First-principles data

| Crystal | Space group | Case | Functional | Computed band gap [eV] | measured |
|---|---|---|---|---|---|
| Pd$_3$Al | No. 194 | - | r2SCAN+rVV10 | 0.0 | - |
| NbS$_3$-I | No. 2 | (001) in-plane biaxial strain of -0.8% | DFT (PBEsol) | 0.3 | unstrained NbS3 (P-1): band gap = 1.0 eV (photoconduction edge) |
| V4Ni | Fmmm | at 12 GPa | HISS | 0.0 | - |
| cubic double perovskite Sr$_2$AlNbO$_6$ | - | (001) in-plane biaxial strain of -3% | M06-2X | 7.9 | - |